Crystal, Space group, System, Method, Remark, Result, experiment
LiInCu₄, No. 216, -, PET-OMAD-S (machine-learned potential), -, longitudinal speed of sound in a polycrystal 4.401 km/s; transverse speed of sound in a polycrystal 2.220 km/s; elastic Debye temperature 310.2 K, -
Mg₃Ga, No. 221, -, PBEsol, -, volume 20.0 Å³ per atom, -
CaCdF4, P4/mmm, -, PET-OMAD-S (machine-learned potential), -, volume 13.2 Å³ per atom, -
SrCdF₄, No. 88, -, PBEsol+D3, -, calculated band gap 4.27 eV, -
Al₃BN₄, No. 215, -0.5% biaxial strain parallel to (110), r²SCAN+D4, -, static dielectric constant 9.5, -
LiPd₂In, No. 225, -, r2SCAN, -, lowest optical phonon at the zone centre (negative if imaginary) 120.1 cm⁻¹, -
Ti2NbAl2, Amm2, on the lattice of Ti2VAl2, HSE06, -, density of states within about 0.2 eV of the Fermi level 0.596 states/eV per atom, -
Cs₂MgH₄, No. 139, +1.2% biaxial strain parallel to (100), PBEsol+D3, -, volume 18.5 Å³ per atom, unstrained Cs2MgH4 (Pnma): volume = 23.59 Å³/atom (diffraction)
TiNb2Ru2N5, P3m1, -, r2SCAN, -, formation energy -0.47 eV per atom, -
CsScSSe, No. 160, -, PBEsol, -, volume 26.6 Å³ per atom, -
Sc₄SnC₂Se, No. 187, -, HISS, -, calculated band gap 0.00 eV, -
GaAl6As7, R3m, -, PBEsol, without LO-TO splitting, highest zone-center phonon frequency 384 cm⁻¹, -